alpha-LiAlO2 by PBEsol => cell length a 2.803 Å, lattice parameter c 14.19 Å, ρ 3.401 g/cm^3, average nearest-neighbor distance 1.962 Å, average bond length from Al to its 6 closest atoms 1.915 Å [observed: a = 2.8, c = 14.216 Å (powder, X-ray diffraction), density = 3.41 g/cm³ (α)]
rhombohedral Zr6AlN (R-3, rhombohedral) by PET-OMAD-S (machine-learned potential) => frequency of the lowest Γ-point optical mode (negative values denote imaginary frequencies) 71.15 cm⁻¹
rhombohedral Sn2SO3 (R-3m, rhombohedral) by HSE06 => V/N 16.5 Å³/atom
monoclinic ordered NbSnTe2.5S0.5Se (Cm, monoclinic) by PET-OMat-S (machine-learned potential) (remark: doubtful: it includes the strain energy of another functional's geometry) => enthalpy of formation -0.36 eV atom⁻¹
monoclinic Sr2LaSbO6 (P21/c, monoclinic), neutral antisite La on the Sr sublattice, 40-atom cell, from the pure elements by PBEsol (remark: doubtful: the cell isn't fully relaxed) => formation enthalpy 0.49 eV
monoclinic GaAl2PSb2(010) (Cm, monoclinic), 8.4 Å film by r2SCAN => conduction band minimum below the vacuum level 4.07 eV
FeCo4 (P-3m1) by HSE06 => net magnetization 2.05 μB/atom [observed: Fe0.2Co0.8 (alloy): saturation moment per atom = 1.95 μB]
MgTi4S8 (R-3m), Cl substituting for S (3-fold site), 1 in 32 by vdW-DF3-opt1 (remark: doubtful: it includes the strain energy of another functional's geometry) => substitutional energy -0.75 eV